Task: estimate the r2SCAN meta-GGA result for gallium tantalate in No. 60.
Answer: formation energy -2.67 eV per atom

Task: estimate the rev-vdW-DF2 result for tetragonal zirconium oxysulfide.
Answer: volume 13.7 Å³ per atom
In the lab, ZrOS (P213) shows a volume of 15.40 Å³/atom (diffraction).

Task: estimate the GGA-PBEsol result for Sc3Pd2Cu in No. 164.
Answer: density of states within about 0.4 eV of the Fermi level 0.739 states/eV per atom

Task: estimate the DFT-LDA result for the (001) surface of Ti2ZnN in Cmcm (4.1 Å film).
Answer: work function 3.31 eV

Task: estimate the HSE06 hybrid DFT result for a (10-10)-oriented tantalum hemicarbide surface in No. 162 (10.9 Å thin film).
Answer: work function 3.65 eV

Task: estimate the rVV10 result for the neutral Vac_W defect (site 2 of 3) in W3SnS7Se in No. 156 (36 atoms per supercell).
Answer: density of states within about 0.4 eV of the Fermi level 0.128 states/eV per atom

Q: What does r2SCAN meta-GGA give for the Pb_Bi defect in BaPd4Bi2 in No. 136 (site fraction 1/8)?
A: The substitution energy is 0.15 eV.

Task: estimate the HISS result for a thin film exposing the (010) face of Co5Pt6Cu (film thickness ca. 11 Å, Miller indices {110} in the underlying tetragonal lattice, Ni substitution at the outermost Co positions) (remark: doubtful: the run may have ended in a false, metastable or unconverged electronic or spin state).
Answer: density of states within about 0.2 eV of the Fermi level 0.235 states/eV per atom and spin polarisation near the Fermi level -10.75 %